{"compound": "MoFe2Al", "space_group": "No. 139", "system": "+2.25% biaxial strain in the (001) plane", "method": "DFT (r2SCAN)", "theoretical energy band gap [eV]": 0.00}
{"compound": "GaAl3O6", "space_group": "No. 8", "system": "+1.6% uniaxial strain along [001]", "method": "HSE06@PBE", "theoretical energy band gap [eV]": 5.60, "measured": "GaAl3O6 (alloy, R-3c): band gap = 7.88 eV (film, XPS energy-loss onset)"}
{"compound": "W2MoTe6", "system": "sheet", "method": "DFT-PBE", "theoretical energy band gap [eV]": 1.19}
{"compound": "Ge2SiC", "space_group": "No. 156", "system": "+1.5% biaxial strain in the (0001) plane", "method": "DFT (r2SCAN)", "theoretical energy band gap [eV]": 0.00}
{"compound": "Sr2GaTaO6", "space_group": "I4/m", "system": "+1% biaxial strain in the (001) plane", "method": "WC", "theoretical energy band gap [eV]": 4.02}
{"compound": "InGaO3", "space_group": "No. 8", "system": "-3.6% uniaxial strain along [010]", "method": "HSE03", "theoretical energy band gap [eV]": 2.58, "measured": "unstrained InGaO3 (β-Ga2O3 type, C2/m): band gap = 3.3 eV (approximate)"}
{"compound": "Co2AlPb2", "space_group": "No. 164", "system": "+2% biaxial strain in the (0001) plane", "method": "DFT (r2SCAN)", "theoretical energy band gap [eV]": 0.00}
{"compound": "ScAlZrO5", "space_group": "Amm2", "system": "at 6 GPa", "method": "DFT (r2SCAN)", "theoretical energy band gap [eV]": 4.84}